Calculated properties

| Compound | Space group | Case | measured | Theory | Remark | Result |
|---|---|---|---|---|---|---|
| InSe (indium monoselenide) | I4/mcm | -2% uniaxial strain parallel to [001] | - | MACE-MPA-0 (machine-learned potential) | - | strain energy per atom 2.175 meV atom⁻¹; stress along the uniaxial loading direction (positive for tension) -1.172 GPa |
| Sc3Mn3Sn2 | P-6m2 | - | - | revTPSS | - | electronic density of states near the Fermi level (within about 0.2 eV) 0.796 states/eV per atom; spin polarization P close to the Fermi level -40.16 %; largest on-site spin moment 3.378 μ_B |
| NaLaTi2O6 (sodium lanthanum titanate) | Pmm2 | 7.5 GPa | - | DFT (LDA) | doubtful | directionally averaged hole effective mass (harmonic mean) 1.176 m₀ |
| IrRhCu6 | P-6m2 | +0.8% biaxial strain in the (0001) plane | - | PET-OMat-S (machine-learned potential) | - | average of the two in-plane principal stresses (tension taken as positive) 2.562 GPa |
| In2Ba | P4/nmm | - | - | RPBE | doubtful | G_Hill 14.82 GPa; E_Hill 37.43 GPa; C11 48.51 GPa; C12 16.79 GPa; C13 15.33 GPa; C33 45.26 GPa |
| ordered Si0.5Ge0.5 | Pmma | (100) biaxial strain, ε = -1.2% | - | MACE-MPA-0 (machine-learned potential) | - | V/N 21.3 A^3/atom |
| NiCoSrBaO5 | Pmmm | 6 GPa | - | PBE+U | doubtful: the cell isn't fully relaxed | computed energy band gap 0.00 eV |
| WO3 | Pm-3m | +1% biaxial strain in the (110) plane | - | CHGNet 0.3.0 (machine-learned potential) | - | lowest Γ-point phonon frequency excluding acoustic modes (imaginary reported as negative) -214.8 cm-1 |
| WMo3S6Se2 | Cm | - | - | GFN1-xTB (tight binding) | doubtful: it relaxed to a cell whose proportions differ from the given one's by over 8% | directionally averaged hole effective mass (harmonic mean) 0.897 m₀; G_Hill 26.85 GPa; E_Hill 69.00 GPa; Poisson's ratio (Hill) 0.285 |
| NbLi6AsO8 | P2 | +1% uniaxial strain parallel to [010] | - | PBE0@PBE | - | computed energy band gap 5.87 eV |
| AlCoMoTi | Pmmm | (010) biaxial strain, ε = +3% | - | EAM (force field) | doubtful: it relaxed to a cell whose proportions differ from the given one's by over 8% | lowest Γ-point phonon frequency excluding acoustic modes (imaginary reported as negative) 63.84 cm-1 |
| ordered Hf0.25Zr0.75O2 | Amm2 | (010) biaxial strain, ε = -0.5% | - | DFT-PBEsol | - | computed energy band gap 4.04 eV |
| Ga2AuLi | Fm-3m | - | - | DFT-PBEsol | - | density 9.066 g/cm³; avg. NN distance rNN 2.733 Å; lattice parameter a 6.313 Å; average Au-site bond length (8 nearest neighbors) 2.733 Å |
| MnCa6N5 | P63/mcm | FM ordering | - | DFT-HSE06 | - | magnetic moment 0.17 μB per atom |
| perovskite MoNaO3 | - | - | - | r²SCAN+rVV10 | doubtful | electronic density of states near the Fermi level (within about 0.2 eV) 0.202 states/eV per atom |
| ScGe2SbTe5 | P3m1 | - | - | rev-vdW-DF2 | - | V/N 29.2 A^3/atom |
| Zr2HfPb3O9 | Cmmm | - | - | DFT-PBE | - | computed minimum direct band gap 2.450 eV |
| PtTi3S8 | R-3m | - | - | DFT-PBE | - | lowest Γ-point phonon frequency excluding acoustic modes (imaginary reported as negative) -166.3 cm-1 |
| Hg2PI | P3m1 | - | - | PBEsol+D3(BJ) | - | computed energy band gap 0.00 eV |
| rocksalt table salt | - | +3% uniaxial strain parallel to [111] | NaCl (Fm-3m): highest zone-centre phonon 164 cm⁻¹ (film, far-infrared transmission) | DFT-PBEsol | without LO-TO splitting | highest-frequency Γ mode without LO–TO splitting 169 cm-1 |
| SbAlPAs | P3m1 | - | - | DFT-PBE | - | lowest Γ-point phonon frequency excluding acoustic modes (imaginary reported as negative) 43.85 cm-1 |
| CoNdB2 | Pmn21 | - | - | DFT-PBE | - | magnetic moment 0.88 μB per atom |
| ordered GeS0.5Te0.5 | Cm | - | - | DFT-PBE | - | V/N 25.1 A^3/atom |
| HfTa2N3 | P-6m2 | constrained to the Ta2NbN3 lattice | - | LDA (VWN) | - | electronic density of states near the Fermi level (within about 0.4 eV) 0.320 states/eV per atom |
| NiCO3 | R-3c | - | - | DFT-r2SCAN | doubtful | electron effective mass 4.55 m₀ |
| AuTi | Pm-3m | constrained to the TiPd lattice | AuTi (Pmma): ordered moment 0.15 μB (for Ti, at 2 K, by neutron diffraction, on a polycrystal) | DFT-r2SCAN | - | electronic density of states near the Fermi level (within about 0.2 eV) 0.695 states/eV per atom; average vF 3.757 10⁵ m/s; spin polarization P close to the Fermi level 12.76 %; largest on-site spin moment 0.678 μ_B |
| Ta2VN3 | P-6 | - | - | LAK | doubtful | electronic density of states near the Fermi level (within about 0.2 eV) 0.164 states/eV per atom |
| ScC2 | P6/mmm | - | - | DFT-PBE | - | V/N 8.4 A^3/atom |
| AlIn2P2As | P3m1 | constrained to the Ga2AlP2As lattice | - | WC | - | electron effective mass 0.34 m₀ |
| Bi2Ag3Rb3 | P-6m2 | constrained to the K3Ag3Bi2 lattice | - | DFT (LDA) | - | computed energy band gap 0.00 eV |
| TaBiBa2O6 | Pmm2 | +3% uniaxial strain parallel to [001] | - | DFT-PBE | - | V/N 18.5 A^3/atom |
| MgO | P42/mnm | +2% uniaxial strain along [001] | unstrained MgO (Fm-3m): volume 9.35 Å³/atom (300 K, diffraction) | DFT-PBE | - | V/N 12.8 A^3/atom |